1. Pd2In2Bi (P3m1): PET-OMat-S (machine-learned potential) volume 22.4 Å³/atom
2. Zn3MgO4 (P3m1): WC hole mass (harmonic mean over directions) 0.684 m_e
3. Sn2Pb3Se2Te3 (I4mm), +3% uniaxial strain along [110], other dimensions held: PBE mean distance to the nearest neighbour 3.030 Å, shortest distance from Sn to its first shell of neighbours 3.039 Å, longest distance from Sn to its first shell of neighbours 3.373 Å
4. GaP: RPBE+D3 (remark: without LO-TO splitting) highest zone-center phonon 348 cm-1 [observed: highest zone-centre phonon = 367.3 cm⁻¹ (zinc blende, 300 K, Raman scattering)]